Simulation summary

- AuCu₃Zn₄ (P4/mmm, No. 123), shear strain of +1.5% between the [100] and [001] directions: r2SCAN meta-GGA (remark: without LO-TO splitting) highest-frequency Γ mode without LO–TO splitting 211 cm-1
- ZnPt₂In (Pmm2, No. 25): rMS-RPBEl DOS near E_F (about ±0.2 eV) 0.265 states/eV per atom, Fermi-surface average of v_F 10.76 10⁵ m/s
- CsK₂H₆N₃ (Cm, No. 8): mTASK electron effective mass 0.55 m_e
- Ga2Al3P5 (Imm2): r2SCAN meta-GGA v_t (polycrystal) 4.220 km s⁻¹, elastic-constant Debye temperature T_D 510.4 K
- Cu3PTe4 (P-43m): rSCAN average volume per atom 25.7 Å3/atom
- MgZn4S4Se (R3m), +3% biaxial strain in the (0001) plane: GGA-PBEsol average volume per atom 21.3 Å3/atom
- HfTi₂O (Cmmm, No. 65): LAK average volume per atom 15.0 Å3/atom
- Ti₂Ga (I4/mmm, No. 139): optB86b-vdW formation energy -0.37 eV per atom; vs experiment: Ti2Ga (P63/mmc): formation enthalpy -117 kJ/mol (powder, 298 K, direct synthesis calorimetry)
- Cs₂Li₄Br₃Cl₃ (I222, No. 23): GGA-PBEsol (remark: doubtful) directional harmonic mean hole mass ⟨1/m_h*⟩⁻¹ 2.066 m_e
- KIrS₂ (P3̄m1, No. 164): RPA@r2SCAN formation energy -0.89 eV per atom
- SrCaAu₂Ga₂ (P3̄m1, No. 164), uniaxial strain ε = -0.75% along [11̄00]: GGA-PBEsol average volume per atom 22.4 Å3/atom
- titanite-type CaGe₂O₅ (C2/c, No. 15), uniaxial strain ε = -2% along [010]: r2SCAN meta-GGA distance from Ge to its farthest first-shell neighbor 1.945 angstrom, average Poisson strain 0.602 %
- HfSnS₂Se₂ (P3̄m1, No. 164), -1.5% equibiaxial strain in (0001), other strain components zero: PBE0 theoretical electronic band gap 1.31 eV
- Mn3ZnS2Te2 (Pm), +2.4% shear strain between [001] and [010]: HLE16 magnetization M 0.00 μ_B/atom
- Ga₅Al₃Sb₄As₄ (Amm2, No. 38), uniaxial strain ε = +1.5% along [100]: HSE06 hybrid DFT theoretical smallest direct gap 0.843 eV
- Bi₂Se₂IBr (Pm, No. 6), under uniaxial strain of +2.4% in the [001] direction, other dimensions fixed: DFT-LDA (remark: without LO-TO splitting) highest-frequency Γ mode without LO–TO splitting 177 cm-1